Calculated properties

At the DFT-PBEsol level, Mg_Mn in LiNbO3-type manganese metatitanate (1 in 8) shows a lattice constant a of 5.102 Å, a unit-cell parameter c of 13.80 Å, an average distance from the dopant site to its 6 nearest neighbors of 2.097 Å and a volume change per atom of -0.191 %. According to MACE-MPA-0 (machine-learned potential), trigonal Bi2Mg2Ca in P-3m1 has an atomic volume of 30.7 Å3/atom. When it is measured, the volume is 29.76 Å³/atom (diffraction). At the HSE06@PBE level, the (110) surface of rutile SnO2 in P42/mnm (10.1 Å film) shows a calculated VBM–CBM gap of 2.24 eV. In experiments on bulk SnO2 (P42/mnm), the band gap is 3.6 eV (300 K, optical). According to DFT-PBEsol, tetragonal ordered W0.5Mo0.5Si2 in P4/mmm has an atomic volume of 13.3 Å3/atom. At the DFT-PBEsol level, cubic SnFe3 in Fm-3m shows an atomic volume of 12.9 Å3/atom. When SnFe3 (P63/mmc) is measured, the volume is 13.98 Å³/atom (diffraction). At the PBE+D3(BJ) level, Pt2SSe3 in P2/m shows a N(E) within ~0.4 eV of E_F of 0.225 states/eV per atom. According to DFT-PBE, orthorhombic ordered Hf0.5Ti0.5Si2 (110) in F222 (8.5 Å film) has a N(E) within ~0.2 eV of E_F of 0.586 states/eV per atom. According to DFT-PBE, Te substituting for S in pyrite-type PdS2 in Pa-3 (1 in 16) has a N(E) within ~0.4 eV of E_F of 0.581 states/eV per atom. According to DFT-PBE, rhombohedral ordered Ga0.25Al0.75Sb (11-20) in R3m (11.0 Å film) has an ionisation energy of 4.74 eV. According to DFT-PBE, Co_Ir in monoclinic Pt3IrSi4 in Pm (1 in 4) has a lattice constant a of 5.523 Å, a cell length b of 3.599 Å, a unit-cell parameter c of 6.007 Å, an average distance from the dopant site to its 10 nearest neighbors of 2.586 Å and a volume change per atom of -1.086 %. According to DFT-PBE, hexagonal IrRu (11-20) in P-6m2 (9.5 Å film) has a WF of 4.79 eV. At the DFT-PBEsol level, trigonal ordered Mg0.25Zn0.75S0.5Se0.5 (11-20) in P3m1 (7.8 Å film) shows an ionisation energy of 5.97 eV.